{"formula": "tetragonal LaSn2Sb", "sg": "No. 123", "xc": "r2SCAN meta-GGA", "volume per atom [Å^3/atom]": 28.0}
{"formula": "2H-SnS2", "sg": "P-3m1", "xc": "DFT-LDA", "volume per atom [Å^3/atom]": 21.7}
{"formula": "cubic TlKHgTe", "sg": "No. 216", "xc": "MS-B86bl", "volume per atom [Å^3/atom]": 35.6}
{"formula": "tetragonal CuAuIn2", "sg": "No. 123", "case": "at 10 GPa", "xc": "r2SCAN-L", "volume per atom [Å^3/atom]": 17.6}
{"formula": "tetragonal PtCu2Zn3", "sg": "No. 123", "xc": "DFT (PBEsol)", "volume per atom [Å^3/atom]": 12.9}
{"formula": "monoclinic PdPt3Ge4", "sg": "No. 6", "xc": "r2SCAN meta-GGA", "volume per atom [Å^3/atom]": 16.4}
{"formula": "tetragonal BaAu2P4", "sg": "No. 139", "xc": "r2SCAN meta-GGA", "volume per atom [Å^3/atom]": 21.7, "lab value": "BaAu2P4 (Fddd): volume = 22.54 Å³/atom (293 K, diffraction)"}
{"formula": "trigonal Sn11C", "sg": "No. 156", "xc": "GFN1-xTB (tight binding)", "volume per atom [Å^3/atom]": 30.4}
{"formula": "orthorhombic tantalum dioxide fluoride (TaO2F)", "sg": "No. 74", "xc": "r2SCAN meta-GGA", "volume per atom [Å^3/atom]": 15.2}
{"formula": "KYIn2I6", "sg": "R3", "xc": "PET-OMAD-S (machine-learned potential)", "volume per atom [Å^3/atom]": 44.2}
{"formula": "Mg2PbGeBi4", "sg": "I-4", "xc": "SCAN+rVV10", "volume per atom [Å^3/atom]": 35.8}
{"formula": "orthorhombic Pt3SiGe", "sg": "No. 63", "xc": "DFT (PBEsol)", "volume per atom [Å^3/atom]": 15.5}
{"formula": "trigonal HfSSe", "sg": "No. 156", "xc": "r2SCAN+rVV10", "volume per atom [Å^3/atom]": 23.7}
{"formula": "BaCoIrO6", "sg": "P312", "xc": "HSE06 hybrid DFT", "volume per atom [Å^3/atom]": 13.9}
{"formula": "Ti4IrAg", "sg": "P4/mmm", "xc": "PET-OMat-S (machine-learned potential)", "volume per atom [Å^3/atom]": 16.5}
{"formula": "monoclinic SnGeAs2", "sg": "No. 8", "xc": "optB88-vdW", "volume per atom [Å^3/atom]": 27.1}
{"formula": "monoclinic TlCl2Br", "sg": "No. 8", "xc": "HSE06+D3", "volume per atom [Å^3/atom]": 30.9}
{"formula": "tetragonal ZrAu", "sg": "No. 129", "xc": "DFT (PBEsol)", "volume per atom [Å^3/atom]": 19.3}
{"formula": "orthorhombic LuCo2Ge2", "sg": "No. 69", "xc": "DFT (PBEsol)", "volume per atom [Å^3/atom]": 14.8}
{"formula": "α-diarsenic tritelluride", "xc": "SevenNet-l3i5+D3(BJ) (machine-learned potential)", "volume per atom [Å^3/atom]": 27.5, "lab value": "volume = 28.35 Å³/atom (300 K, diffraction)"}
{"formula": "hexagonal IrAl6Si2", "sg": "No. 189", "xc": "MACE-MPA-0 (machine-learned potential)", "volume per atom [Å^3/atom]": 16.1}
{"formula": "zinc-blende scandium(III) nitride", "xc": "rSCAN", "volume per atom [Å^3/atom]": 14.5, "lab value": "ScN (Fm-3m): volume = 11.39 Å³/atom (diffraction)"}
{"formula": "tetragonal InGaN2", "sg": "No. 115", "case": "at 15 GPa", "xc": "r2SCAN meta-GGA", "volume per atom [Å^3/atom]": 12.4}
{"formula": "tetragonal HfZnAl2", "sg": "No. 123", "xc": "SG4", "volume per atom [Å^3/atom]": 16.2}
{"formula": "Y2ZrC3", "sg": "I4/mmm", "xc": "DFT (PBEsol)", "volume per atom [Å^3/atom]": 14.7}
{"formula": "orthorhombic RuGa2", "sg": "No. 70", "case": "(100)-plane biaxial strain: -1%", "xc": "HSE06 hybrid DFT", "volume per atom [Å^3/atom]": 13.8}
{"formula": "ScAlSi", "sg": "Cmcm", "xc": "r2SCAN meta-GGA", "volume per atom [Å^3/atom]": 17.2}
{"formula": "rhombohedral SrAu", "sg": "No. 166", "xc": "vdW-DF-C09", "volume per atom [Å^3/atom]": 33.4, "lab value": "SrAu (P21/m): volume = 29.10 Å³/atom (diffraction)"}
{"formula": "GaTe", "sg": "Fmm2", "xc": "vdW-DF-C09", "volume per atom [Å^3/atom]": 30.4, "lab value": "GaTe (C2/m): volume = 29.94 Å³/atom (diffraction)"}
{"formula": "orthorhombic MgAgAl", "sg": "No. 74", "xc": "r2SCAN+rVV10", "volume per atom [Å^3/atom]": 17.9}
{"formula": "orthorhombic Ta3Ru4Cu", "sg": "No. 47", "case": "+1.5% [001] uniaxial strain", "xc": "HISS+SOC", "volume per atom [Å^3/atom]": 15.0}
{"formula": "bixbyite In2O3", "sg": "Ia-3", "xc": "OFR2", "volume per atom [Å^3/atom]": 13.1, "lab value": "volume = 12.94 Å³/atom (diffraction)"}